Simulation summary

rhombohedral Ga₂SbB₃N₆ in R3, under 3 GPa | r2SCANh | calculated minimum vertical band gap 3.548 eV
MgHfTa2O8 in P2 | DFT (LDA) | calculated minimum vertical band gap 3.622 eV
monoclinic SnSiO₄ in P2, under 3 GPa | DFT (PBEsol) | calculated minimum vertical band gap 2.248 eV
wurtzite zinc monoselenide in P6₃mc | hybrid DFT (HSE06) | calculated minimum vertical band gap 2.491 eV; vs measured: band gap = 2.79 eV (wurtzite, 300 K, direct)
orthorhombic SnGeTe₂ in Pmn2₁, +0.8% biaxial strain parallel to (010) | optB88-vdW | calculated minimum vertical band gap 0.558 eV
c-boron monophosphide, ε = -1.5% along [111], all other strain components zero | PBE+D3 | calculated minimum vertical band gap 3.251 eV; vs measured: BP (F-43m): smallest direct gap = 4.25 eV (film, photo- and electroreflectance)
B4 magnesium monoxide | HSEsol | calculated minimum vertical band gap 4.990 eV; vs measured: MgO (rock-salt, Fm-3m): band gap = 8.0 eV (approximate value)
trigonal ScGe₂SbTe₅ in P3m1, -1.6% biaxial strain parallel to (0001) | B3LYP (remark: doubtful: the step to a band edge, which was taken from another method's bands, may not hold here) | calculated minimum vertical band gap 1.145 eV
cubic GaAl₃Sb₄ in P4̄3m | DFT (PBE) | calculated minimum vertical band gap 0.631 eV
La2YAl3O9 in Cmmm, +2.4% biaxial strain in the (001) plane | LAK | calculated minimum vertical band gap 3.872 eV
tetragonal In₂AgLiS₄ in I4̄, lattice fixed to that of LiAgIn₂Se₄ | PBE0@PBE | calculated minimum vertical band gap 2.727 eV
tetragonal HfAl₂SrO₆ in P4/mmm, under 10 GPa | revTPSS | calculated minimum vertical band gap 2.847 eV
tetragonal ZrHfSe₄ in P4̄m2 | GW (G0W0 from PBE) | calculated minimum vertical band gap 0.838 eV
monoclinic Cd₃MgS₃Se in Pm | HSE06@PBE | calculated minimum vertical band gap 2.075 eV
trigonal Zn₈S₇Se in P3m1 | DFT (PBE) | calculated minimum vertical band gap 1.659 eV
tellurium(I) iodide, 2D slab, biaxial strain ε∥ = +1.5% | HSE06@PBE | calculated minimum vertical band gap 1.531 eV
ZrSi2O6 in C222 | mBJ | calculated minimum vertical band gap 6.531 eV
orthorhombic zirconium titanate in Pmn2₁, +1.6% biaxial strain parallel to (010) | DFT (r2SCAN) | calculated minimum vertical band gap 3.779 eV; vs measured: unstrained ZrTiO4 (alloy, Pbcn): band gap = 3.65 eV (diffuse reflectance at room temperature)
monoclinic Ta₂LuLaS₈ in Cm | HSE06+D3(BJ) | calculated minimum vertical band gap 1.452 eV
orthorhombic GeSi₃ in Pmm2, under 4 GPa | hybrid DFT (HSE06) | calculated minimum vertical band gap 1.139 eV
trigonal ZnCd₂S₂Se in P3m1, ε = +3.6% along [112̄0], all other strain components zero | DFT (PBE) | calculated minimum vertical band gap 0.883 eV
tetragonal GaInN₂ in P4̄m2, uniaxial strain ∥ [100]: -1% | DFT (PBE) | calculated minimum vertical band gap 0.200 eV; vs measured: In0.5Ga0.5N (alloy, wurtzite, P63mc): band gap = 1.75 eV (film, 295 K, optical absorption)
orthorhombic MoWO₆ in Pmm2 | hybrid DFT (HSE06) | calculated minimum vertical band gap 1.768 eV
thortveitite-type cadmium diarsenate | DFT (r2SCAN) | calculated minimum vertical band gap 2.700 eV
rhombohedral Na₃AgO₂ in R3̄m | PBE+U+D3(BJ) | calculated minimum vertical band gap 1.634 eV
hexagonal chromium disilicide, under 1.5 GPa | GW (G0W0 from PBE) | calculated minimum vertical band gap 0.659 eV; vs measured: CrSi2 (P6222) at ambient pressure: smallest direct gap = 0.67 eV (optical absorption)
MgZnNBr in R3m, at 1.5 GPa | RPBE+D3 | calculated minimum vertical band gap 1.175 eV
In2GaAlN4 in P3m1, at 6 GPa | HSE06@PBE | calculated minimum vertical band gap 1.710 eV
tetragonal GaCsF₄ in I4̄m2 | HSE06@PBE | calculated minimum vertical band gap 7.863 eV
monoclinic AlCuI₃Br in Cm | GLLB-SC | calculated minimum vertical band gap 2.252 eV
monoclinic Al₆PAs₃Sb₂ in Cm, under 2 GPa | r2SCAN+rVV10 | calculated minimum vertical band gap 1.321 eV
cubic ZrHfSr₂O₆ in Fm3̄m | DFT (r2SCAN) | calculated minimum vertical band gap 4.113 eV